DFT results

ZnTe6O13 (R-3) | r²SCAN | mean atomic volume 14 Å3/atom [experiment: volume = 14.03 Å³/atom (86 K, diffraction)]